First-principles data

Within DFT (r2SCAN), CuIn6Sb2 (P-62m) is found to have a lattice constant a of 7.840 Å, a lattice constant c of 4.318 Å, a density of 7.194 g/cm³, a mean distance to the nearest neighbour of 2.916 Å and a shortest distance between two atoms of 2.844 Å.
AgCa2 (P-62m) was studied in DFT (r2SCAN), where its lattice constant a equals 8.267 Å, its lattice constant c equals 4.667 Å, its density equals 3.391 g/cm³, its mean distance to the nearest neighbour equals 3.207 Å and its mean distance from Ca to its 4 nearest neighbours equals 3.274 Å.
Within DFT (r2SCAN), LaLiC2N4 (P21/m) is found to have a lattice constant a of 5.428 Å, a lattice constant b of 3.783 Å and a lattice constant c of 10.15 Å.
Ti-site Ta in SnTiZrS6 (P3m1) (1 in 4) was studied in r2SCAN+D3(BJ), where its lattice constant a equals 3.588 Å, its lattice constant c equals 17.52 Å, its mean distance from the doped site to its 6 nearest neighbours equals 2.478 Å and its change in volume per atom equals 0.131 %.
Within DFT (r2SCAN), CrFrSe2 (R3m) is found to have a lattice constant a of 3.914 Å, a lattice constant c of 24.65 Å, a density of 6.594 g/cm³, a mean distance to the nearest neighbour of 2.850 Å and a shortest distance between two atoms of 2.608 Å.
Within DFT (r2SCAN), In substituting for Sn in Ni3Sn (P63/mmc) (1 in 6) is found to have a lattice constant a of 5.252 Å, a lattice constant c of 4.200 Å, a mean distance from the doped site to its 12 nearest neighbours of 2.639 Å and a change in volume per atom of 0.060 %.
Within r2SCAN+rVV10, W2O3I4 (C2/m) is found to have a lattice constant a of 15.05 Å, a lattice constant b of 7.511 Å, a lattice constant c of 9.348 Å, a density of 6.602 g/cm³, a mean distance to the nearest neighbour of 2.266 Å and a β of the conventional cell of 118.5 °. When it is measured, b = 7.488 Å (single crystal, 100 K, single-crystal X-ray diffraction, on the paper's own axes).
Within DFT (r2SCAN), Ge-site Sb in GaMo4GeC2 (P-6m2) (1 in 4) is found to have a lattice constant a of 3.112 Å, a lattice constant c of 12.85 Å, a mean distance from the doped site to its 6 nearest neighbours of 2.785 Å and a change in volume per atom of 1.373 %.
Mo4W3 (C2/m) was studied in DFT (r2SCAN), where its lattice constant a equals 18.15 Å, its lattice constant b equals 4.464 Å, its lattice constant c equals 2.746 Å, its density equals 14.03 g/cm³, its mean distance to the nearest neighbour equals 2.735 Å and its β of the conventional cell equals 95.80 °.
YLa5Sb6 (C2/m) was studied in DFT (r2SCAN), where its lattice constant a equals 7.968 Å, its lattice constant b equals 13.80 Å and its lattice constant c equals 7.970 Å.
Al4PAs3 (Pm) was studied in hybrid DFT (HSE06), where its lattice constant a equals 6.518 Å, its lattice constant b equals 3.971 Å and its lattice constant c equals 6.874 Å.
Zn-site Y (site 2 of 3) in Zn3CdO4 (Pm) (1 in 12) was studied in DFT (r2SCAN), where its lattice constant a equals 5.429 Å, its lattice constant b equals 3.346 Å, its lattice constant c equals 5.876 Å, its mean distance from the doped site to its 4 nearest neighbours equals 2.139 Å and its change in volume per atom equals 3.301 %.
Within DFT (r2SCAN), rhombohedral TaBiBa2O6 is found to have a lattice constant a of 6.096 Å and a lattice constant c of 14.71 Å.
Within DFT (r2SCAN), TaMgSrBaO6 (F-43m) is found to have a lattice constant a of 8.105 Å.
Within DFT (PBEsol), B2 RhY is found to have a lattice constant a of 3.383 Å, a density of 8.225 g/cm³, a mean distance to the nearest neighbour of 2.930 Å and a mean distance from Y to its 8 nearest neighbours of 2.930 Å. When it is measured, a = 3.41 Å (CsCl type, 298 K).
Within DFT (PBEsol), Ni-site Mn (6-fold site) in Ni5Sc (P6/mmm) (10% Mn) is found to have a lattice constant a of 4.717 Å, a lattice constant c of 3.905 Å, a mean distance from the doped site to its 6 nearest neighbours of 2.382 Å and a change in volume per atom of 1.690 %.